First-principles data

formula; symmetry; system; theory; remark; calculated E_gap [eV]; observed
tetragonal Sn2Pb3SeTe4; I4mm; at 3 GPa; PBEsol; -; 0.00; -
tetragonal Ru2Ge3; -; +3% biaxial strain in the (001) plane; PBEsol; doubtful: the gap is so narrow that the bands may be crossed or inverted; 0.12; unstrained Ru2Ge3 (tetragonal (high-temperature), P-4c2): band gap 0.34 eV (high-temperature phase, from resistivity, resistivity vs temperature)
half-Heusler HfPdSn; F-43m; -; LDA; -; 0.41; -
monoclinic SnPbTeSe; P21/m; -; HSE06; -; 0.54; -
zincblende SiGe; -; +3.6% shear strain between [001] and [110]; r2SCANh; -; 0.98; Si0.5Ge0.5 (alloy, amorphous): optical gap 1.45 eV (film, hydrogenated a-Si,Ge:H, about 50 at.% Ge, glow discharge, Tauc plot)
trigonal Ni4CaS2O6; P-3m1; -; HSE06; doubtful; 0.30; -
FrK3Cl4; Cmmm; -; HSE06; -; 5.92; -
trigonal Pt2ZrS2Se4; P3m1; +4.5% shear strain between [11-20] and [1-100]; HSE06+D3(BJ); -; 0.00; -
SrH2Se2; C2/m; -; TASK; -; 4.66; -
monoclinic NiPtO4; C2/m; -; HSE06+D3(BJ); -; 1.50; -
tetragonal TaLiNa2S4; P-42m; -; optB86b-vdW; -; 3.07; -
monoclinic Mn3MgSTe3; C2; -; PBEsol+DMFT; -; 2.27; -
chalcopyrite zinc germanium arsenide; -; +2.4% biaxial strain in the (110) plane; LDA; -; 0.00; unstrained ZnGeAs2 (chalcopyrite, I-42d): band gap 1.15 eV (300 K)
trigonal CdScKF6; P312; -; HSE06; -; 7.34; -
MgZn3Se4; R3m; -; CAM-B3LYP; -; 5.04; -
rhombohedral AgBa2N; R3m; -; TPSS; -; 0.40; -
rhombohedral V2SbS; R3m; -; BLYP; -; 0.00; -
tetragonal ZnMgO2; P4/mmm; at 15 GPa; LDA; -; 2.01; ZnMgO2 (alloy, P63mc): band gap 4.5 eV (film)
CsLiMnTe2; I-4m2; -1.6% biaxial strain in the (001) plane; HSEsol; not the ground state; 1.97; -
Al3N2P; Imm2; -1.6% biaxial strain in the (001) plane; PBEsol; -; 0.00; -
baddeleyite-type titanium dioxide; -; +1.5% biaxial strain in the (001) plane; PBEsol+DMFT; -; 3.62; unstrained TiO2 (phase not stated): band gap 3.1 eV (approximate)
orthorhombic Cu5Mn; Cmmm; -; HSE06; -; 0.00; -
cubic GaRhRuHf; F-43m; -; HSE06; -; 0.00; -
ZrTi5N6; P4/mmm; -; vdW-DF-cx; -; 0.00; -
cubic CoV; Pm-3m; -; PBEsol; -; 0.00; -
BeO; F-43m; -; HSE06; -; 8.66; BeO (P63mc): band gap 10.6 eV
tetragonal Ag5MgSr; I-4m2; +1.5% uniaxial strain along [001]; HSE06; -; 0.00; -
rhombohedral CdMgSSe; R3m; -; GLLB-SC; -; 2.74; -
tetragonal Al2GaScN4; P-42m; -; r²SCAN; -; 3.47; -
rhombohedral W2Hf3; R-3m; -; r²SCAN; -; 0.00; -
cubic AlNi2; Fd-3m; on the lattice of Ni2In; HSE06; -; 0.00; -
tetragonal Ba2As; I4/mmm; +1.5% biaxial strain in the (100) plane; optB88-vdW; -; 0.00; -